Computed values

TiIrGe (No. 62) by r²SCAN → volumetric mass density 11.37 g/cc, decomposition energy ΔE_d (compound minus competing phases) -74 meV/atom, cohesive energy 6.01 eV atom⁻¹, density of states at the Fermi energy 0.77 per eV per atom
Mn2FeAs (No. 63) by r²SCAN → E_f -0.2 eV atom⁻¹
BiOI (No. 63) by HSE → computed direct band gap 2.72 eV; vs measured: BiOI (P4/nmm): smallest direct gap = 1.94 eV (298 K, optical absorption)
Ca3Cu3Si4 (No. 63) by r²SCAN → magnetization M 0.0 μ_B/atom
Sc3FeAl3Si2 (No. 189) by r²SCAN → largest atom-resolved magnetic moment 1.67 μ_B, magnetization 0.00 T, magnitude of the spin polarisation of the Fermi-level density of states 0.0 %, energy change from FM to the most stable non-FM ordering -72 meV per magnetic atom
Na6Fe4O9 (P-1) by r²SCAN → computed direct band gap 2.26 eV
LuAcCl6 (P-6) by r²SCAN+rVV10 → volume per atom 26 Å^3/atom
GdCo4B4 (No. 137) by GGA-PBE → E_f -0.5 eV atom⁻¹
Hf4CoP (Fdd2) by r²SCAN → E_f -0.6 eV atom⁻¹
NbOI3 (No. 113) by HSE → computed VBM–CBM gap 1.4 eV
Li2O (No. 186) by GGA-PBE → volume per atom 8 Å^3/atom; vs measured: Li2O (Fm-3m): volume = 8.22 Å³/atom (diffraction)
Cs6CoSe2Br5 (I-4m2) by r²SCAN → volume per atom 36 Å^3/atom
NaLaSe4 (No. 125) by r²SCAN+rVV10 → E_f -1.3 eV atom⁻¹
Li2PdO2 (No. 139) by r²SCAN → shear elastic modulus 57 GPa, E 141 GPa
NaHCl2 (No. 166) by GGA-PBE → volumetric mass density 1.63 g/cc, decomposition energy ΔE_d (compound minus competing phases) 10 meV/atom, cohesive energy 2.73 eV atom⁻¹
VOBr (Pmmn) by r²SCAN+rVV10 → volumetric mass density 4.54 g/cc, cohesive energy 5.09 eV atom⁻¹; vs measured: density = 4.53 g/cm³ (X-ray density)
BrCl (No. 2) by HSE → computed direct band gap 2.47 eV
trirutile-type LiV2F6 by r²SCANh → magnetization M 0.6 μ_B/atom
PdPt2I6 (No. 2) by HSE → computed VBM–CBM gap 1.5 eV
CsBi2CdO6 (No. 3), spin polarization neglected by r²SCAN+rVV10 → bulk modulus K 43 GPa
Ba3(PO4)2 (R-3m) by HSE → computed VBM–CBM gap 7.0 eV
BaP2O6 (No. 1) by r²SCAN → computed VBM–CBM gap 6.1 eV
LiLuO2 (No. 141) by r²SCAN → volumetric mass density 7.50 g/cc, cohesive energy 6.07 eV atom⁻¹
Li2CaOsN4 (No. 121) by GGA-PBE → volume per atom 13 Å^3/atom
YMn4B (No. 191) by r²SCAN → volume per atom 15 Å^3/atom
ClF5 (No. 85) by r²SCAN → E_f -0.7 eV atom⁻¹
Ni3Sb4O6F6 (No. 217) by r²SCAN → volumetric mass density 5.48 g/cc, decomposition energy ΔE_d (compound minus competing phases) -28 meV/atom, cohesive energy 4.28 eV atom⁻¹; vs measured: density = 5.501 g/cm³ (cubic, X-ray density)
RbCdSb (No. 187) by r²SCAN+rVV10 → E_f -0.5 eV atom⁻¹
CuBe3S4 (No. 121) by r²SCAN+rVV10 → volume per atom 15 Å^3/atom
Cs2PdF4 (No. 123) by r²SCAN+rVV10 → volumetric mass density 4.49 g/cc, cohesive energy 3.77 eV atom⁻¹
Li2GaBO4 (No. 31) by r²SCAN → E_f -2.4 eV atom⁻¹
ReO2Cl2 (I4/mmm) by r²SCAN+rVV10 → bulk modulus K 64 GPa